Computed values

Ba4As2Se (space group Pbam, No. 55) / HSE06 / theoretical least direct gap: 0.69 eV / theoretical band gap with spin-orbit coupling: 0.63 eV
Cd2SnO4 (space group Pbca, No. 61) / HSE06 / theoretical least direct gap: 2.01 eV / theoretical band gap with spin-orbit coupling: 2.01 eV
LiBaAgTe2 (space group I-4m2, No. 119) / r2SCANh / theoretical least direct gap: 1.67 eV / theoretical band gap with spin-orbit coupling: 1.51 eV / density: 5.77 g/cm³ / energy above competing phases: 31 meV/atom
CdSe (space group P3121, No. 152) / HSE06 / theoretical least direct gap: 1.40 eV / theoretical band gap with spin-orbit coupling: 1.21 eV [observed: CdSe (P63mc): band gap 1.75 eV (298 K); CdSe (phase not stated): band gap 1.7 eV (bulk macrocrystals)]
Cs2GeTe3 (space group C2/m, No. 12) / HSE06 / theoretical least direct gap: 1.53 eV / theoretical band gap with spin-orbit coupling: 1.33 eV
SiB6CP6 (space group R3m) / r2SCAN+rVV10 / theoretical least direct gap: 2.71 eV
Y4Ag3F18 (space group I-43m, No. 217) / HSE06 / theoretical least direct gap: 2.42 eV
hcp Xe (space group P63/mmc) / HSE06 / theoretical least direct gap: 7.38 eV [observed: Xe (solid, Fm-3m): band gap 9.27 eV]
Ba11Sb4Te5 (space group Cc, No. 9) / HSE06 / theoretical least direct gap: 1.75 eV / theoretical band gap with spin-orbit coupling: 1.57 eV
cassiterite (SnO2) / HSE06 / theoretical least direct gap: 2.84 eV [observed: band gap 3.6 eV (300 K, optical)]
BeSi3As2 (space group I-4m2, No. 119) / HSE06 / theoretical least direct gap: 1.12 eV / theoretical band gap with spin-orbit coupling: 1.05 eV
CsBiO2 (space group Pbcm, No. 57) / r2SCAN / theoretical least direct gap: 3.19 eV
r-BS (space group R-3m) / HSE06 / theoretical least direct gap: 4.28 eV
BeP2O6 (space group C2/m, No. 12) / HSE06 / theoretical least direct gap: 8.18 eV
ordered BaHf0.5Zr0.5N2 (space group Pmma, No. 51) / r2SCAN / theoretical least direct gap: 1.51 eV
Cs2MgH4 (space group I4/mmm, No. 139) / HSE06 / theoretical least direct gap: 4.26 eV
BaCaSiO4 (space group P3m1, No. 156) / HSE06 / theoretical least direct gap: 6.09 eV
TiNb(PO4)3 (space group R3c, No. 161) / HSE06 / theoretical least direct gap: 4.67 eV / theoretical band gap with spin-orbit coupling: 4.62 eV / density: 3.00 g/cm³ / energy above competing phases: -14 meV/atom
YBiMgSiO6 (space group Pc, No. 7) / HSE06 / theoretical least direct gap: 4.52 eV / theoretical band gap with spin-orbit coupling: 3.40 eV
Cs2RbMg3F9 (space group R-3m, No. 166) / HSE06 / theoretical least direct gap: 9.15 eV
LiAlTe2 (space group Pna21, No. 33) / HSE06+D3 / theoretical least direct gap: 3.27 eV / density: 4.28 g/cm³
Na7O2(PO4) (space group Pna21) / r2SCAN / theoretical least direct gap: 2.82 eV
Ba3SrTe4 (space group Pm-3m) / HSE06+D3 / theoretical least direct gap: 2.22 eV / theoretical band gap with spin-orbit coupling: 1.92 eV / density: 5.26 g/cm³ / energy above competing phases: 18 meV/atom
SrSnN2 (space group I-42d, No. 122) / HSE06 / theoretical least direct gap: 2.18 eV
Sm2BeGa2O7 (space group P-421m, No. 113) / r2SCAN (remark: 4f levels left out) / theoretical least direct gap: 4.24 eV
alpha-Pb3V2O8 (space group C2) / HSE06 / theoretical least direct gap: 4.08 eV / theoretical band gap with spin-orbit coupling: 3.89 eV
Ba2InAlO5 (space group P63/mmc, No. 194) / HSE06 / theoretical least direct gap: 3.50 eV / density: 5.63 g/cm³ / energy above competing phases: 15 meV/atom
ZnNiMnO4 (space group Imma) / r2SCAN+U / theoretical least direct gap: 1.46 eV
GdInBr6 (space group C2, No. 5) / HSE06 / theoretical least direct gap: 3.70 eV / theoretical band gap with spin-orbit coupling: 3.62 eV
CuZrNS (space group R-3m) / HSE06 / theoretical least direct gap: 1.72 eV
Cs16W7O29 (space group P1, No. 1) / HSE06 / theoretical least direct gap: 3.46 eV
TlPrF4 (space group Pnma, No. 62) / r2SCAN (remark: 4f levels left out) / theoretical least direct gap: 4.09 eV